{"formula": "monoclinic NaSbS₂", "case": "single point on the r2SCAN geometry", "xc": "r²SCANh", "theoretical electronic band gap [eV]": 1.6, "experimental value": "optical gap 1.73 eV (at room temperature, by diffuse reflectance, on a powder)"}
{"formula": "KGaSnSe₄", "sg": "I222", "case": "after r2SCAN+rVV10 structural relaxation", "xc": "HSE06 with spin-orbit coupling", "theoretical electronic band gap [eV]": 2.6, "experimental value": "KGaSnSe4 (γ, cubic, Pa-3): band gap 2.1 eV"}
{"formula": "RbCuZrS3", "sg": "Cmcm", "xc": "r²SCAN+D3", "theoretical electronic band gap [eV]": 0.8, "experimental value": "band gap 1.44 eV (diffuse reflectance)"}
{"formula": "EuOs4Sb12", "sg": "Im-3", "xc": "HSE06+D3", "theoretical electronic band gap [eV]": 0.3}
{"formula": "Ba₅In₄Te₄S₇", "sg": "Imm2", "xc": "HSE06+D3", "theoretical electronic band gap [eV]": 2.1, "experimental value": "band gap 2.13 eV (optical absorption edge)"}
{"formula": "orthorhombic LiGaS₂", "case": "single point on the r2SCAN geometry", "xc": "QSGW with the vertex", "theoretical electronic band gap [eV]": 5.1, "experimental value": "optical gap 4.02 eV (at 80 K, from a Tauc plot of absorption, on a single crystal)"}
{"formula": "LiGaO₂", "sg": "Pna2₁", "xc": "r²SCAN+D4", "theoretical electronic band gap [eV]": 4.0, "experimental value": "band gap 5.6 eV (orthorhombic)"}
{"formula": "inverse spinel NiFe₂O₄", "sg": "Imma", "case": "geometry optimized at the r²SCAN+U level", "xc": "G0W0 from r²SCAN+U with spin-orbit coupling", "theoretical electronic band gap [eV]": 2.7}
{"formula": "cubic perovskite CsSnCl₃", "xc": "BEEF-vdW", "theoretical electronic band gap [eV]": 1.4, "experimental value": "band gap 2.83 eV (cubic perovskite, powder, 300 K, UV-visible diffuse reflectance)"}
{"formula": "zinc-blende AlP", "sg": "F4̄3m", "xc": "HSE06", "theoretical electronic band gap [eV]": 2.3, "experimental value": "band gap 2.5 eV"}
{"formula": "monoclinic Li₂CO₃", "xc": "r²SCANh", "theoretical electronic band gap [eV]": 6.9, "experimental value": "optical gap 7.5 eV (roughly, between 7.1 and 7.6 eV by the onset's assumed shape, at 295 K, by reflection electron energy loss spectroscopy)"}
{"formula": "zircon-type YbVO₄", "xc": "r²SCAN0", "theoretical electronic band gap [eV]": 5.7, "experimental value": "optical gap 3.79 eV (at an unstated temperature, by optical absorption, on a single crystal)"}